First-principles data

| Crystal | Space group | System | Functional | Remark | Result | experiment |
|---|---|---|---|---|---|---|
| hexagonal YPtNiIn | #186 | - | PBEsol | - | electronic density of states near the Fermi level (within about 0.4 eV) 0.602 states/eV per atom | - |
| orthorhombic NbNiGe | #62 | - | r²SCAN | - | theoretical bandgap 0.00 eV | - |
| rhombohedral NbMoSe4 | #160 | (2,2) superlattice | r²SCAN+D3(BJ) | - | crystallographic density D_x 6.625 g/cc; mean NN distance 2.561 Å; unit cell dimension a 3.382 Å; length of lattice vector c 76.62 Å; average distance d_avg from Mo to the 6 nearest atoms 2.543 Å; average distance d_avg from Nb to the 6 nearest atoms 2.580 Å | - |
| KNaCd2Sb2 | P-3m1 | - | PET-OMAD-S (machine-learned potential) | - | formation energy per atom -0.33 eV/atom | - |
| monoclinic BaPt2BiSb | #11 | - | r²SCAN | - | electronic density of states near the Fermi level (within about 0.4 eV) 0.502 states/eV per atom | - |
| orthorhombic MgAsP | #21 | (2,2) superlattice | PBEsol | - | V/N 22.4 Å^3/atom | - |
| tetragonal Zr4CoPt | #97 | - | MN12-L | - | electronic density of states near the Fermi level (within about 0.4 eV) 1.206 states/eV per atom | - |
| tetragonal Y3Ru2Zn | #123 | - | PET-OMAD-S (machine-learned potential) | - | V/N 20.0 Å^3/atom | - |
| rhombohedral Sc2TeSe | #160 | - | HLE17 | - | theoretical bandgap 0.00 eV | - |
| RbTlK2Cd2O4 | P4mm | 2 + 2 superlattice | vdW-DF-cx | doubtful: it includes the strain energy of another functional's geometry | formation energy per atom -1.10 eV/atom | - |
| monoclinic HfTiSeTe3 | #6 | - | r²SCAN+D3(BJ) | - | V/N 27.7 Å^3/atom | - |
| tetragonal TiPtCuAu | #119 | - | LAK | - | magnetic moment 0.16 μ_B/atom | - |
| cubic V6GaIr | #200 | (1,1) superlattice | PBEsol | - | electronic density of states near the Fermi level (within about 0.4 eV) 0.979 states/eV per atom | - |
| AlGaSe2Te | R3m | - | rev-vdW-DF2 | - | formation energy per atom -0.53 eV/atom | - |
| HfVTe4 | P-3m1 | 1 + 1 superlattice | LDA+SOC | - | electronic density of states near the Fermi level (within about 0.4 eV) 0.669 states/eV per atom; largest single-site spin moment (m_max) 1.357 Bohr magnetons; largest orbital moment magnitude on any atom 0.033 Bohr magnetons | - |
| rhombohedral CdHgSe2 | #166 | - | HSE06 | - | electronic density of states near the Fermi level (within about 0.4 eV) 0.318 states/eV per atom | - |
| rhombohedral Hf2InN | #166 | - | PBEsol | - | V/N 16.4 Å^3/atom | - |
| orthorhombic LaCuAuGaGe | #44 | (1,1) superlattice | WC | doubtful: it includes the strain energy of another functional's geometry | formation energy per atom -0.61 eV/atom | - |
| wurtzite GaP | - | - | HSE06 | - | V/N 20.3 Å^3/atom | GaP (F-43m): volume 20.24 Å³/atom (diffraction) |
| trigonal HfZrCN | #164 | (4,4) superlattice | r²SCAN-L | - | theoretical bandgap 0.00 eV | - |
| orthorhombic ZnGa2Se2S2 | #35 | (1,1) superlattice | mBJ | doubtful | hole effective mass (harmonic mean over directions) 0.875 m₀ | - |
| B4SbAsP2 | Pm | 1 + 1 superlattice | HSE06 | - | formation energy per atom -0.11 eV/atom | - |
| monoclinic Zr2TeSe | #14 | (2,2) superlattice | r²SCAN | - | average distance d_avg from Te to the 6 nearest atoms 2.952 Å; average distance d_avg from Se to the 6 nearest atoms 2.825 Å | - |
| hexagonal Hf3Zr3MnInBi | #174 | (1,1) superlattice | revTPSS | - | theoretical bandgap 0.00 eV | - |